Simulation summary

formula & space group & case & method & result & observed \\
\hline
wurtzite ZnS & P63mc & - & HSE06+D3 & volume 19 A^3/atom & volume 19.81 Å³/atom (diffraction) \\
B20 manganese monosilicide & - & - & DFT-PBEsol & compression modulus 215 GPa & bulk modulus 164 GPa \\
LiBa4IrW2O12 & P4/mmm & - & r²SCAN+U & electronic part of the relative permittivity (ε$_{el}$) 5.55; lowest optic-mode frequency ω$_{opt}$,min 82 cm-1; maximum zone-center phonon frequency with LO-TO splitting 807 cm-1; highest principal index of refraction 2.37; largest principal value of Z*(W) 10.14 e & - \\
tetragonal NiPtS$_{2}$ & P4$_{2}$/m, no. 84 & - & Boltzmann equation in r²SCAN & fractional contribution of intermode tunnelling to κ$_{ph}$ at room temperature from the phonon Boltzmann equation in r2SCAN 0.72 %; average relative linewidth ⟨Γ/ω⟩ at room temperature from the r2SCAN phonon Boltzmann equation 0.45 % & - \\
Co2Al4O9 & P-3c1 & - & G0W0 from r²SCAN & theoretical minimum direct band gap (G0W0+SOC) 3.06 eV & - \\
orthorhombic Tm$_{2}$ZrO$_{5}$ & Cmcm, no. 63 & - & r²SCAN0 & ε(0) 11 & - \\
monoclinic Ni$_{5}$Al$_{6}$O$_{14}$ & C2/m, no. 12 & - & DFT (r2SCAN) & phonon MFP at 50% of cumulative κ$_{L}$ at room temperature from the Boltzmann transport equation with r2SCAN 60.4 nm; fractional four-phonon contribution to the inverse lifetime of heat-carrying phonons at room temperature from Boltzmann transport theory at the r2SCAN level 3.7 % & - \\
monoclinic Mo$_{4}$S$_{7}$ & Pm, no. 6 & - & r²SCAN+rVV10 & modulus of elasticity in shear 27 GPa; Young's modulus (Y) 69 GPa & - \\
orthorhombic CsInBiSb$_{3}$ & Pnma, no. 62 & - & hybrid DFT (HSE06) & theoretical bandgap energy 0.7 eV & - \\
(10$\bar{1}$0)-oriented hexagonal Sc$_{2}$Hf$_{3}$Si$_{3}$C surface & P6$_{3}$/mcm, no. 193 & - & DFT (r2SCAN) & surface energy γ 1.8 J/m^2 & - \\
rhombohedral germanium monotelluride & - & temperature: 300, bands: hse06, carriers: electrons, doping: 19 & strained cells' stresses (r²SCAN+rVV10) & AMSET input longitudinal modulus 75 GPa & - \\
rhombohedral TlCu$_{3}$Re$_{6}$Te$_{3}$Se$_{3}$S$_{5}$ & R3c, no. 161 & - & DFT (r2SCAN) & theoretical bandgap energy 1.0 eV & - \\